DFT results

PBE run on (100) PbFCl-type SrFBr surface, slab thickness = 4.2 Å finished: ionization energy = 7.29 eV
LDA run on (11-20) NaMoO2 surface in R-3m, slab thickness = 5.6 Å finished: ionization energy = 2.49 eV
PBE run on (11-20) Y3C2Br surface in P-3m1, slab thickness = 3.6 Å finished: ionization energy = 1.21 eV
PBE+D3(BJ) run on (010) InTe surface in C2/m, slab thickness = 8.9 Å finished: ionization energy = 4.92 eV
PBE run on In3Al2P5 in R3m, (11-20) surface, 6.1 Å film finished: ionization energy = 5.45 eV
SCAN run on SrAlSnH in P3m1, (11-20) surface, 8.9 Å film finished: ionization energy = 4.00 eV
revPBE run on (11-20) ordered Cd0.5Zn0.5Se surface in R3m, slab thickness = 4.1 Å finished: ionization energy = 5.58 eV
PBE run on (0001) K2O surface in P-3, slab thickness = 4.5 Å finished: ionization energy = 1.66 eV
HSEsol run on (11-20) Cd2HgSeTe2 surface in P3m1, slab thickness = 9.0 Å finished: ionization energy = 5.79 eV
r2SCAN run on (110) 3C-GaP surface, slab thickness = 7.7 Å finished: ionization energy = 5.61 eV; vs expt.: ionisation energy = 5.95 eV ((110) face)
PBE run on (11-20) Al3BAs4 surface in R3m, slab thickness = 7.7 Å finished: ionization energy = 5.02 eV
LDA run on Rh2O3 in R-3c, (0001) surface, 9.3 Å film finished: ionization energy = 5.13 eV